First-principles data

V2MoGe2 in P4/mbm, +1% equibiaxial strain in (110) | r2SCAN | volume per atom: 14.5 Å3/atom
C38H52N2Se2 in P-1 | r²SCAN+D3(BJ) (remark: doubtful: the cell isn't fully relaxed) | volume per atom: 8.6 Å3/atom
SrPbSi in Pnma | MACE-MPA-0 (machine-learned potential) | volume per atom: 28.7 Å3/atom
Rb2CaZn2S4 in C2/m | SevenNet-0 (machine-learned potential) | volume per atom: 25.9 Å3/atom
β-FeSi2 | PBEsol | volume per atom: 12.2 Å3/atom; vs experiment: volume 12.54 Å³/atom (diffraction)
SiSb4Se7 in P-3m1 | BEEF-vdW | volume per atom: 28.3 Å3/atom
IrNiSi in P4/nmm | PET-OMat-S (machine-learned potential) | volume per atom: 12.6 Å3/atom
Al5P2AsSb2 in R3m, R3m ordering, 14% unlike pairs | PET-MAD-S 1.6 (machine-learned potential) | volume per atom: 24.4 Å3/atom
MnS2 in P-3m1, +3.6% equibiaxial strain in (0001) | LDA | volume per atom: 15.6 Å3/atom; vs experiment: unstrained MnS2 (Pa-3): volume 18.76 Å³/atom (diffraction)
Sc2PdZn in Fm-3m | r2SCAN | volume per atom: 18.2 Å3/atom
SrCu2O3 in Cmmm, -3% strain applied along the [001] axis | PBEsol | volume per atom: 12.8 Å3/atom
Mg2RuH6 in Fm-3m, +2% strain applied along the [111] axis | r2SCAN | volume per atom: 8.1 Å3/atom
Nb3Si5C8 in P3m1, 6 GPa | PBEsol | volume per atom: 11.4 Å3/atom
Na2MgGeS4 in I-42m | BLYP+D3 | volume per atom: 21.8 Å3/atom
Ta2RhAuCo2Cd2 in P-4m2 | PBEsol | volume per atom: 15.2 Å3/atom
ZrGeO4 in I-4m2 | PBEsol | volume per atom: 12.4 Å3/atom; vs experiment: ZrGeO4 (I41/a): volume 10.41 Å³/atom (diffraction)
RuCo2PdNi4 in Pmmm | MACE-MPA-0 (machine-learned potential) | volume per atom: 12.0 Å3/atom
NbRh2Co in P4/mmm | SCAN+rVV10 | volume per atom: 13.4 Å3/atom
MnNi5 in Cmmm | MEAM (force field) | volume per atom: 11.2 Å3/atom
Ti3Sn in Pmmn, +2% strain applied along the [001] axis | r2SCAN | volume per atom: 18.1 Å3/atom
AlGaPSb in Pm | r2SCAN | volume per atom: 24.4 Å3/atom
orthorhombic GeSe | r²SCAN+rVV10 | volume per atom: 23.7 Å3/atom; vs experiment: volume 22.57 Å³/atom (diffraction)
Pt5Ag in P4/mmm, -0.8% equibiaxial strain in (100) | LDA | volume per atom: 14.8 Å3/atom
TlSe-type In0.5Ga0.5Se, 0.5 GPa | HISS+SOC | volume per atom: 25.5 Å3/atom
Zn5Ir6Al in Immm, -1% strain applied along the [100] axis | PBEsol | volume per atom: 13.3 Å3/atom
In4Al3Sb2As5 in R3m | PBEsol | volume per atom: 27.7 Å3/atom
Pr2Zr2O5S2 in I4/mmm, 5 GPa | r2SCAN | volume per atom: 17.0 Å3/atom
D1a MoNi4 | PBEsol | volume per atom: 11.2 Å3/atom; vs experiment: volume 11.66 Å³/atom (diffraction)
SnSe2 in Pa-3 | r²SCAN+D3(BJ) | volume per atom: 24.7 Å3/atom; vs experiment: SnSe2 (P-3m1): volume 25.73 Å³/atom (diffraction)
VMnFeIn in F-43m | MACE-MPA-0 (machine-learned potential) | volume per atom: 14.3 Å3/atom
HfVMo2N2 in Amm2 | PBEsol | volume per atom: 12.4 Å3/atom
Cu5Zn2Ga in I4/mmm, +3.6% strain applied along the [110] axis | PBEsol | volume per atom: 12.3 Å3/atom